According to r²SCAN, the (21-30) surface of Ca2Au6Sb (P-3m1, no. 164) has a surface energy of 0.70 J m-2.
According to r²SCAN, the (10-11) surface of C14 YMg2 (P63/mmc) has a work function Φ of 3.47 eV.
According to r²SCAN, stannite Cu2CdSnS4 (I-42m) has a volume of 21.2 Å³ per atom.
According to r²SCAN, the (116) surface of Pd4Au3Al (I4/mmm, no. 139) has a work function Φ of 4.98 eV.
According to HSE06 without dispersion (on r2SCAN+rVV10's structures), sudovikovite (PtSe2) (scheme: MBD-FI, parts: layers) has an exfoliation energy (HSE06, no vdW correction) of -4.5 meV Å⁻².
According to r2SCAN+rVV10, the (11-21) surface of Sc3Ir2In3 (P-62m, no. 189) has a surface energy of 1.48 J m-2.
According to r²SCAN, As2O5 (P41212) has a volume of 12.3 Å³ per atom. Experiment gives As2O5 (P212121) a volume of 12.07 Å³/atom (diffraction).
According to r²SCAN, CoNiGa2 (P4/mmm) has an elastic shear modulus of 72 GPa and an elastic modulus (E) of 191 GPa.
At the r²SCAN level, the (011) surface of Ag2CuAsO4 (P1) shows a surface energy of 0.49 J m-2.
According to r²SCAN, Sr6Rh5O15 (R32) has a density of 6.03 g/cm^3, a formation energy ΔEcp relative to the most competing phases of -11 meV/atom and a cohesive energy of 5.08 eV atom⁻¹.
According to r²SCAN, BeB2C2 (Pmmn, no. 59) has a net magnetization of 0.00 μ_B/atom.
At the RPBE level, the (10-10) surface of ordered Zr0.25Ti0.75As (P3m1, no. 156) shows a DFT (RPBE) adsorption energy for Cl* of -1.854 eV.
At the r2SCAN+rVV10 level, the (311) surface of HfNiBi (F-43m) (no spin) (remark: perhaps lowered by a distortion) shows a surface energy of 1.17 J m-2.
At the r²SCAN level, SmNi2Sn2 (P4/nmm, no. 129) (remark: 4f moments left out) shows a net magnetization of 0.00 μ_B/atom.
At the r2SCAN+rVV10 level, Ba2Lu2O5 (Ima2, no. 46) shows a volume of 17.7 Å³ per atom.
At the r²SCAN level, Bi12MnIn3O28 (P1, no. 1) (remark: the magnetic order is undecided) shows a largest site-resolved magnetic moment of 2.39 Bohr magnetons, a magnetization of 0.04 T and a magnetic energy difference ΔE = E_other − EFM (lowest-energy other order) of 0.0 meV per magnetic atom.
According to r²SCAN, ordered Nb3Ga0.25Al0.75 (Pmmm, no. 47) has a formation energy from the elements of -0.23 eV atom⁻¹.
According to r²SCAN, SiSe (Cmc21, no. 36) has a formation energy from the elements of -0.34 eV atom⁻¹.
At the HSE06+D3 level, Y12In11SbS36 (Pm, no. 6) shows a volume of 26.4 Å³ per atom.
At the r²SCAN level, Heusler Co2MnSb shows an elastic shear modulus of 89 GPa and an elastic modulus (E) of 230 GPa.
According to the study of adsorption in HSE06+D4 (starting from r2SCAN's structures), the (110) surface of SrLaFeO4 (I4mm, no. 107) has a HSE06-D4 adsorption energy of OH of 0.08 eV.
According to r²SCAN, Pb2SiO6 (C2/c, no. 15) has a flatness of the equilibrium crystal shape of 1.38, a proportion of the equilibrium particle surface occupied by the dominant facet type of 42 %, an average surface energy of the equilibrium crystal shape of 0.46 J m-2 and an energy of formation of a 5 nm nanocrystal of -1.424 eV atom⁻¹.
According to r²SCAN, PrMg2Ni9 (R-3m, no. 166) has a formation energy from the elements of -0.19 eV atom⁻¹.
At the RPBE level, the (111) surface of V6Ni16Si7 (Fm-3m, no. 225) shows a DFT (RPBE) adsorption energy for H* of -0.81 eV, a DFT (RPBE) adsorption energy for N* of -2.40 eV and a difference in energy of adsorption (H minus N) at the GGA-RPBE level of 1.59 eV.
According to r²SCAN, TaGa3 (I4/mmm, no. 139) has a mean formation energy of a set of vacancies of 0.04 eV.
At the the study of a defect in DD-RSH-CAM (with r2SCAN's lattice and size correction) level, substitutional K on the Ba site (K_Ba) in Ruddlesden-Popper Ba2ZrO4 (I4/mmm, no. 139) shows a donor level below the CBM (DD-RSH-CAM) of 4.52 eV, an EA − E_VBM of the defect (DD-RSH-CAM) of 1.72 eV and a DD-RSH-CAM energy separation between the deepest defect level and the nearer of the VBM and CBM of 1.72 eV.
At the r²SCAN level, the neutral In vacancy (V_In) in PbIn2S4 (Pnma, no. 62) shows a vacancy-induced change in total magnetic moment of 0.00 Bohr magnetons.
At the RPBE level, the (001) surface of Ca2ScPt7As3 (I-4m2, no. 119) (remark: on the Ca side of (001), next to Ca and Pt, at a higher saddle than the lowest, with the bond at 1.47 Å) shows a RPBE transition-state energy for O2 dissociation of -1.95 eV.
According to r²SCAN, CuAuF5 (P-1, no. 2) has a volume of 13.7 Å³ per atom. Experiment gives CuAuF5 (P-1) a volume of 13.74 Å³/atom (diffraction).
According to RPBE, the (0001) surface of Hf2ZrFe9 (R-3m, no. 166) has a DFT (RPBE) adsorption energy for O* of -1.55 eV, a DFT (RPBE) adsorption energy for C* of 1.38 eV and a difference in energy of adsorption (C minus O) at the GGA-RPBE level of 2.931 eV.
At the r2SCAN+rVV10 level, BiMgO3 (R3, no. 146) shows a density of 7.49 g/cm^3, a formation energy ΔEcp relative to the most competing phases of 75 meV/atom and a cohesive energy of 4.42 eV atom⁻¹.
At the r²SCAN level, LaZr4N5 (I4/m, no. 87) shows a volume of 13.2 Å³ per atom.